Simulation summary

r²SCAN+D3(BJ) run on rhombohedral Ba3 O9 Y4 (R3) (remark: doubtful: it includes the strain energy of another functional's geometry) finished: ΔE_f = -3.52 eV atom⁻¹
PET-OMat-S (machine-learned potential) run on cubic Cd1 Cu4 Nb1 (F-43m) (remark: without LO-TO splitting) finished: highest optical phonon frequency at Γ = 322 cm⁻¹
r²SCAN run on trigonal lithium thioindate (P-3m1) finished: cell volume per atom = 18.8 Å³/atom; vs experiment: LiInS2 (Pna21): volume 22.43 Å³/atom (diffraction)
r²SCAN+D3(BJ)-ATM run on cubic Ba2 O6 S1 Sr1 (Fm-3m) finished: static relative permittivity = 15.0
r²SCAN run on trigonal Cs1 K1 Rb2 Te2 (P-3m1) (remark: without LO-TO splitting) finished: highest optical phonon frequency at Γ = 108 cm⁻¹
r²SCAN+SOC run on monoclinic Ag6 In1 (C2/m) finished: mean density of states in a window of roughly ±0.4 eV centred on E_F = 0.268 states/eV per atom
r²SCAN run on CoPt3Si8 (Pm-3m) finished: mean density of states in a window of roughly ±0.4 eV centred on E_F = 0.164 states/eV per atom, highest phonon frequency at q = 0 for the cell used in the calculation = 433.2 cm⁻¹, energy of mixing ΔE_mix (reference states: CoSi2 and PtSi2, both in space group Fm-3m) = -15.79 meV/atom
PBEsol+SOC run on cubic F3 Tl1 V1 (Pm-3m) finished: largest local spin magnetic moment μ_spin = 2.605 μ_B, magnitude of the largest atomic orbital magnetic moment = 0.027 μ_B